Computed values

Compound; Space group; Functional; Remark; V/N [A^3/atom]; measured
rhombohedral AlNaO6TaTi; R3, No. 146; N12; -; 11.3; -
RhCoNiAl3; P3m1; DFT (r2SCAN); doubtful; 12.3; -
ZrTaO4; P21/c; MACE-MPA-0 (machine-learned potential); -; 12.6; -
tetragonal Ir-Co-Al compound IrCo4Al5; P4/mmm, No. 123; DFT (PBEsol); -; 11.7; -
orthorhombic niobium boride Nb2B3; Cmcm, No. 63; PET-OMat-S (machine-learned potential); -; 10.2; -
hexagonal Sn-Ag compound SnAg; P6_3/mmc, No. 194; PET-MAD-S 1.6 (machine-learned potential); -; 23.2; -
orthorhombic Co-Ga compound CoGa2; Fddd, No. 70; DFT (r2SCAN); -; 14.0; -
cubic francium rubidium lutetium fluoride Fr2RbLuF6; Fm-3m, No. 225; hybrid DFT (HSE06); -; 23.0; -
orthorhombic niobium tungsten titanium oxide Nb2WTiO8; Cmmm, No. 65; r2SCAN+rVV10; -; 11.3; -
trigonal copper aluminum gallium telluride Cu3AlGa2Te6; P31m, No. 157; rev-vdW-DF2; -; 28.7; -
monoclinic strontium pyrotantalate; C2/m, No. 12; DFT (PBEsol); -; 17.6; Sr2Ta2O7 (Cmc21): volume = 13.84 Å³/atom (diffraction)
monoclinic Mg-Ag-Zn compound MgAg2Zn6; C2/m, No. 12; PET-OMat-S (machine-learned potential); doubtful: it relaxed to a cell whose proportions differ from the given one's by over 8%; 16.1; -